{"formula": "zincblende BP", "experimental value": "formation enthalpy -115.5 kJ/mol (298 K, fluorine combustion calorimetry)", "xc": "DFT (PBE)", "formation energy [eV per atom]": -0.43}
{"formula": "trigonal Pb2SbCl", "sg": "P3m1", "xc": "DFT (r2SCAN)", "formation energy [eV per atom]": -0.49}
{"formula": "triclinic ordered Ta0.5Nb0.5Sb", "sg": "P1", "case": "P1-type order, 56% pairs of dissimilar atoms", "xc": "PET-OMAD-S (machine-learned potential)", "formation energy [eV per atom]": -0.13}
{"formula": "PtCo3Si4", "sg": "Pm", "xc": "DFT (PBE)", "formation energy [eV per atom]": -0.58}
{"formula": "trigonal Ba3HfTi2O9", "sg": "P-3m1", "xc": "MACE-MPA-0 (machine-learned potential)", "formation energy [eV per atom]": -3.32}
{"formula": "vacancy-ordered double perovskite Cs2SnBr6", "xc": "DFT (PBEsol)", "formation energy [eV per atom]": -1.41}
{"formula": "orthorhombic SrCaRu2O6", "sg": "Amm2", "xc": "DFT (PBE)", "formation energy [eV per atom]": -1.76}
{"formula": "orthorhombic Ni3As2O8", "experimental value": "Ni3As2O8 (phase not stated): formation enthalpy -1849.3 kJ/mol (298.15 K)", "xc": "PBE+U", "formation energy [eV per atom]": -1.54}
{"formula": "C14 TiZn2", "sg": "P63/mmc", "xc": "DFT (PBE)", "remark": "doubtful: it includes the strain energy of another functional's geometry", "formation energy [eV per atom]": -0.15}
{"formula": "hexagonal Co2Al5", "sg": "P63/mmc", "experimental value": "formation enthalpy -294 kJ/mol (ε)", "xc": "SevenNet-l3i5 (machine-learned potential)", "formation energy [eV per atom]": -0.49}
{"formula": "orthorhombic CeLaZn4", "sg": "Imm2", "xc": "MACE-MPA-0 (machine-learned potential)", "formation energy [eV per atom]": -0.32}
{"formula": "orthorhombic Cs2CrMnF10", "sg": "Pmc21", "xc": "PBE+U", "formation energy [eV per atom]": -2.85}
{"formula": "tetragonal NiCuAl2", "sg": "P4/mmm", "xc": "DFT (PBE)", "formation energy [eV per atom]": -0.45}
{"formula": "rhombohedral Li2NbPO6", "sg": "R3", "xc": "SevenNet-l3i5 (machine-learned potential)", "formation energy [eV per atom]": -2.19}
{"formula": "monoclinic Ti4S5TeSe2", "sg": "Cm", "xc": "DFT (r2SCAN)", "formation energy [eV per atom]": -1.36}
{"formula": "Ag2NiSn", "sg": "Pm", "xc": "DFT (PBEsol)", "formation energy [eV per atom]": 0.01}